We ran DFT-HSE06 on CuHg₂AlS₄ (space group I4̄2m) and found that its computed direct gap Eg,dir is 1.481 eV.
We ran DFT-HSE06 on Fe₂Co₄NiPtB₄ (space group Amm2) and found that its formation enthalpy is -0.23 eV per atom.
We ran DFT-HSE06 on CaZnPN (space group P4/nmm) (remark: without LO-TO splitting) and found that its ω_max(Γ) is 931 cm-1.
We ran PBEsol+SOC on YCo2Zn (space group R3m) and found that its net spin moment is 0.53 μB/atom.
When TaV₅N₃ (space group Cm) is calculated with PET-OMat-S (machine-learned potential), the bulk modulus B is 258 GPa.
When FrCsPb₂F₆ (space group Fm3̄m) ((111)-plane biaxial strain: -2.4%) is calculated with DFT-HSE06, the min. optical phonon freq. at Γ (imag. as negative) is -75.65 cm-1.
We ran PBEsol+DMFT on SrIrPdGa₂ (space group I4̄m2) and found that its largest persistent d-electron local moment in the paramagnet is 0.000 Bohr magnetons, its largest instantaneous d-shell magnetic moment is 0.722 Bohr magnetons and its quasiparticle mass renormalisation is 1.003.
When ZrNbAl6 (space group C2/m) is calculated with SevenNet-l3i5 (machine-learned potential), the polycrystalline shear modulus in the Voigt-Reuss-Hill approximation is 37.44 GPa, the E_VRH is 101.4 GPa, the VRH Poisson's ratio is 0.354, the longitudinal wave velocity of the polycrystalline aggregate is 6.234 km s⁻¹, the vt (polycrystal) is 2.961 km s⁻¹ and the Debye temperature derived from elastic moduli is 387.1 K.
When ordered TiMoSe₂.₅Te₁.₅ (space group P3m1) ((0001)-plane biaxial strain: +1%) is calculated with vdW-DF-cx, the cell volume per atom is 23.4 Å³ per atom.
We ran DFT-r2SCAN on rock-salt GaN (space group Fm3̄m) (+2% uniaxial deformation along [001], cell otherwise fixed) and found that its mean nearest-neighbor separation is 2.112 angstrom, its minimum distance from N to its nearest neighbors is 2.112 angstrom and its d_max from N to its first coordination shell is 2.155 angstrom.
We ran DFT (LDA) on Ba₂Au (space group P3̄m1) and found that its cell volume per atom is 44.6 Å³ per atom.
When Pd₃Ge (space group I4/mcm) is calculated with MS1, the N(E) within ~0.4 eV of EF is 0.340 states/eV per atom.
We ran DFT (LDA) on SrAl₂S₂Se₂ (space group Cccm) and found that its computed band-gap energy is 3.26 eV.
We ran DFT (LDA) on In₂GaP₂As (space group I4̄m2) ((001)-plane biaxial strain: +3%) and found that its cell volume per atom is 24.8 Å³ per atom.
When LiNi₂Au₉ (space group P3̄m1) is calculated with HISS, the computed band-gap energy is 0.00 eV.
When lakargiite (CaZrO₃) is calculated with DFT-PBEsol, the static dielectric constant ε0 is 40.2. As measured, it has a static permittivity of 30 (orthorhombic perovskite).
We ran LAK on Pb₄SnS₅ (space group R3̄m) and found that its computed band-gap energy is 0.77 eV. In the lab, Pb0.8Sn0.2S (alloy, Pnma) shows a band gap of 1.22 eV (295 K, diffuse reflectance).
We ran optB88-vdW on Ba₄P₂O (space group Cmce) ((001)-plane biaxial strain: +1%) and found that its elastic strain energy is 1.186 meV atom⁻¹ and its average in-plane stress (σxx + σyy)/2 (tensile > 0) is 0.581 GPa.
We ran DFT-HSE06 on Cd₃Hg₃S₂Se₄ (space group P3̄m1) and found that its N(E) within ~0.4 eV of EF is 0.239 states/eV per atom.
We ran DFT-PBEsol on Ti₄AuInN₂ (space group P6̄m2) and found that its min. optical phonon freq. at Γ (imag. as negative) is 67.29 cm-1, its phonon-limited basal-plane resistivity at 300 K is 38.56 μΩ cm, its phonon contribution to the c-axis resistivity at 300 K is 60.78 μΩ cm, its λe-ph is 0.391 and its electronic mean free path at T = 300 K is 4.933 nm.
When V₂Mn (space group I4/mmm) is calculated with r²SCAN+rVV10, the N(E) within ~0.2 eV of EF is 0.450 states/eV per atom and the average electron speed at the Fermi level is 5.185 10⁵ m/s.
When ScTiMn₄ (space group F4̄3m) ((111)-plane biaxial strain: -3%) is calculated with PET-OMat-S (machine-learned potential) (remark: without LO-TO splitting), the ω_max(Γ) is 372 cm-1.
When BaBi2O4 (space group C2/m) is calculated with rev-vdW-DF2, the computed direct gap Eg,dir is 2.666 eV.
We ran PBE0 on Al₃B₂As₅ (space group Imm2) and found that its cell volume per atom is 18.8 Å³ per atom.
We ran DFT-r2SCAN on Hg₃SSeTe (space group P3m1) and found that its cell volume per atom is 30.3 Å³ per atom.
We ran DFT-HSE06 on Sr2WAlO6 (space group Fm-3m) and found that its computed band-gap energy is 0.00 eV.
We ran DFT-PBEsol on delafossite YCuO₂ (space group R3̄m) (ε_biax = +2% in the (112̄0) plane, all other strains zero) and found that its computed direct gap Eg,dir is 2.670 eV.
We ran HSE12 on SrAgAuAl₃ (space group P6₃/mmc) and found that its N(E) within ~0.4 eV of EF is 0.231 states/eV per atom, its polycrystalline shear modulus in the Voigt-Reuss-Hill approximation is 49.71 GPa, its E_VRH is 123.3 GPa, its maximum zone-centre phonon frequency ω_max of the modelled cell is 363.0 cm-1, its SrAg₂Al₃–SrAu₂Al₃ mixing energy (P6/mmm endmembers as reference) is -0.356 meV atom⁻¹ and its VRH Poisson's ratio is 0.241.
We ran DFT-r2SCAN on Ti2NiB2 (space group Cmmm) and found that its cell volume per atom is 10.5 Å³ per atom.
When Sr₂ScO₃Cl (space group P4/nmm) is calculated with r²SCAN+D3(BJ)-ATM (remark: without LO-TO splitting), the ω_max(Γ) is 664 cm-1.
When ordered BaZr₀.₅Ti₀.₅S₃ (space group Fm3̄m) is calculated with DFT-PBEsol (remark: without LO-TO splitting), the ω_max(Γ) is 451 cm-1.
We ran DFT-PBEsol on ordered Cd₀.₂Zn₀.₈Se₀.₄Te₀.₆ (space group R3m) and found that its bulk modulus B is 52 GPa.